DFT results

crystal; space group; system; method; result; experimental value
AcMn2Al2; I4/mmm; -; DFT-r2SCAN; "crystal density 5.79 g/cm^3; energy relative to competing phases 40 meV atom⁻¹; crystal binding energy relative to isolated atoms 3.67 eV per atom; DOS at EF 0.55 per eV per atom"; -
Tl4PbSe3; P4/ncc; -; r2SCAN+rVV10; heat of formation -0.49 eV per atom; -
vanadium(III) chloride; Fddd; -; DFT-PBE; cell volume per atom 25.6 Å^3/atom; VCl3 (R-3): volume 22.62 Å³/atom (diffraction)
CaPdH2; P4/mmm; -; r2SCANh; calculated band gap 0.00 eV; -
cadmium hydroxide; Pna21; -; DFT-HSE06; calculated band gap 3.37 eV; Cd(OH)2 (P-3m1): band gap 4.45 eV (nanostructure, 40 nm, optical absorption)
KMnO2; I-42d; -; DFT-PBE; cell volume per atom 15.7 Å^3/atom; -
Li2BeAlH6; P-3; -; DFT-r2SCAN; cell volume per atom 9.4 Å^3/atom; -
Co2Mn3S4Br2; P-4m2; -; r2SCAN+rVV10; magnetic moment 0.00 Bohr magnetons per atom; -
CsMnHO; Ima2; -; DFT-r2SCAN; "highest magnetic moment on any atom 3.53 Bohr magnetons; magnetization 0.00 T; energy change from FM to the most stable non-FM ordering -151 meV per magnetic atom"; -
MnWCl7; C2/m; -; r2SCAN+rVV10; cell volume per atom 24.5 Å^3/atom; -
palladium trichloride; P21/c; -; r2SCAN+rVV10; magnetic moment 0.00 Bohr magnetons per atom; -
K3LiNiCl6; R-3m; -; r2SCAN+U+rVV10; cell volume per atom 25.8 Å^3/atom; -
Ca2Os3B5; C2; -; DFT-PBE; cell volume per atom 14.2 Å^3/atom; volume 14.06 Å³/atom (diffraction)
gold(I) chloride; Cmcm; -; r2SCAN+rVV10; heat of formation -0.26 eV per atom; AuCl (I41/amd): formation enthalpy -35 kJ/mol (298 K, thermochemical tables)
Na2La2SnSe5; C2/m; -; r2SCAN+rVV10; calculated direct band gap 0.54 eV; -
NaRuO3; Cmcm; -; DFT-r2SCAN; heat of formation -1.37 eV per atom; -
KBrF4; P4/mmm; -; PBE0; magnetic moment 0.00 Bohr magnetons per atom; -
AcMg3N3; P63/mmc; -; DFT-HSE06; calculated direct band gap 2.31 eV; -
Cs4NbSbCl12; P4/mmm; -; r2SCAN+rVV10; "crystal density 3.55 g/cm^3; energy relative to competing phases -11 meV atom⁻¹; crystal binding energy relative to isolated atoms 3.47 eV per atom"; -
Mn3Cu4P3; Cmcm; -; r2SCAN+rVV10; cell volume per atom 12.8 Å^3/atom; -
alpha-vanadium(IV) oxide sulfate; -; -; r2SCAN+rVV10; heat of formation -1.96 eV per atom; VO(SO4) (phase not stated): formation enthalpy -1.938 eV/atom (298 K)
Sc2H; Pmc21; -; DFT-PBE; heat of formation -0.33 eV per atom; -
NiSi3P4; Pmn21; -; DFT-PBE; heat of formation -0.26 eV per atom; -
Nb3S4; P63/m; -; r2SCAN+rVV10; magnetic moment 0.00 Bohr magnetons per atom; -
LaIr3; R-3m; no spin; DFT-PBE; "shear modulus G 42 GPa; Young modulus 117 GPa"; -
TlZnBr4; P-3; -; r2SCAN+rVV10; "crystal density 5.43 g/cm^3; energy relative to competing phases 38 meV atom⁻¹; crystal binding energy relative to isolated atoms 2.49 eV per atom"; -
Nd2Co2SiC; Immm; -; DFT-PBE; compression modulus 113 GPa; -
Fe3NiP2; Pmn21; -; DFT-PBE; "crystal density 7.26 g/cm^3; energy relative to competing phases -10 meV atom⁻¹; crystal binding energy relative to isolated atoms 4.91 eV per atom; DOS at EF 0.31 per eV per atom"; -
WBe2; Fd-3m; -; DFT-r2SCAN; heat of formation -0.32 eV per atom; -
La3SbTe3; R3c; -; DD-RSH-CAM with spin-orbit coupling; calculated band gap 0.77 eV; -
MnHfO3; Cmcm; -; r2SCAN+U; heat of formation -3.03 eV per atom; -
Ca2Ge3O8; C2/m; -; DFT-HSE06; "calculated direct band gap 5.41 eV; crystal density 4.68 g/cm^3"; -